r2SCAN meta-GGA gives Ba2CuAuO4 (P4/mmm) a rms displacement along one axis at 0 K (Ba) of 0.036 Å, a rms displacement along one axis at 0 K (Cu) of 0.039 Å, a rms displacement along one axis at 0 K (Au) of 0.037 Å and a rms displacement along one axis at 0 K (O) of 0.064 Å.
r2SCAN+SOC gives hole-type charge carriers in SrCuSbOSe2 (P21/m) (remark: The undoped crystal's own electrons and holes change the coefficient by 10 μV/K or more up to 10¹⁸ per cm³ at 900 K, and the second set's often at heavier doping and lower temperature too. Those values hang on the gap, and on giving electrons and holes the same relaxation time. r2SCAN usually makes a gap too narrow. HSE06 gives these bands a gap of 1.78 eV) a Seebeck coefficient at 300 K (doping 1e+18 per cm³) of 695 μV/K, a Seebeck coefficient at 300 K (doping 1e+19 per cm³) of 497 μV/K, a Seebeck coefficient at 300 K (doping 1e+20 per cm³) of 301 μV/K and a Seebeck coefficient at 300 K (doping 1e+21 per cm³) of 122 μV/K.
r2SCAN+U gives Ba3CrSn2O9 (C2/m) a rms displacement at 298 K (Sn, a) of 0.050 Å, a rms displacement at 298 K (Sn, b) of 0.050 Å, a rms displacement at 298 K (Sn, c) of 0.050 Å, a rms displacement at 298 K (O, a) of 0.082 Å, a rms displacement at 298 K (O, b) of 0.082 Å and a rms displacement at 298 K (O, c) of 0.082 Å.
r2SCAN meta-GGA predicts that KLi6BiO6 (R-3m) (600 K) has a cubic forces at classical thermal displacements percent of harmonic of 29, a four phonon percent of heat carrying phonons scattering of 18 and a tunnelling percent of conductivity of 19.
r2SCAN+SOC predicts that copper magnesium tin selenide (I-4) (remark: The undoped crystal's own electrons and holes change the coefficient by 10 μV/K or more up to 10¹⁸ per cm³ at 300 K, up to 10¹⁹ at 600 K and up to 10²⁰ at 900 K, and the second set's often at heavier doping and lower temperature too. Those values, of which some even have their sign reversed, hang on the gap, and on giving electrons and holes the same relaxation time. r2SCAN usually makes a gap too narrow. HSE06 gives these bands a gap of 0.93 eV) has a undoped Seebeck coefficient (300 K) of -323 μV/K, a undoped Seebeck coefficient (600 K) of -161 μV/K and a undoped Seebeck coefficient (900 K) of -126 μV/K.
r2SCAN+rVV10 gives lizardite-1T (Mg3Si2O5(OH)4) a rms displacement at 298 K (O, c) of 0.085 Å and a rms displacement at 298 K (O, perpendicular to c) of 0.086 Å.
r2SCAN+SOC gives electrons in Ag2S3 (Fdd2) (remark: The undoped crystal's own electrons and holes change the coefficient by 10 μV/K or more up to 10¹⁸ per cm³ at 900 K, and the second set's often at heavier doping and lower temperature too. Those values hang on the gap, and on giving electrons and holes the same relaxation time. r2SCAN usually makes a gap too narrow. HSE06 gives these bands a gap of 1.71 eV) a highest power factor over relaxation time (with a coefficient of at least 100 microvolt per K, 300 K) of 11 ×10¹⁰ W/(m K² s).
r2SCAN meta-GGA predicts that CaTa2O3(PO4)2 (C2/c) has a static dielectric constant of 15.3.
r2SCAN meta-GGA gives YNi5 (P6/mmm) a zero point swelling of 0.47 % of volume, a volume at 300 K of 13.39 Å³/atom, a density at 300 K of 7.90 g/cm³, a static bulk modulus of 162 GPa, a bulk modulus at 0 K of 160 GPa and a bulk modulus at 300 K of 156 GPa. In experiments on YNi5 (P6/mmm), the volume is 13.65 Å³/atom (diffraction) and the density is 7.76 g/cm³ (CaCu5 type, X-ray density from lattice constants).
r2SCAN meta-GGA gives Lu3NiGa5 (P-62m) a plasma energy of 3.0 eV, a root mean square Fermi speed of 0.51 ×10⁶ m/s, a coupling weighted logarithmic mean phonon energy of 16 meV, a coupling weighted root mean square phonon energy of 18 meV, a lambda times mean square phonon energy of 71 meV² and a phonon energy below which half of lambda lies of 17 meV.
r2SCAN meta-GGA gives magnesium acetylide (P42/mnm) a bulk modulus of 79 GPa.
r2SCAN meta-GGA predicts that AgB4O6F (C2) (remark: signs depend on the cell's orientation) has a Pockels coefficient (r22) of 1.31 pm/V, a Pockels coefficient (r61) of -1.26 pm/V, a Pockels coefficient (r12) of -0.90 pm/V, a Pockels coefficient (r43) of -0.47 pm/V, a Pockels coefficient (r63) of 0.38 pm/V and a Pockels coefficient (r52) of 0.24 pm/V.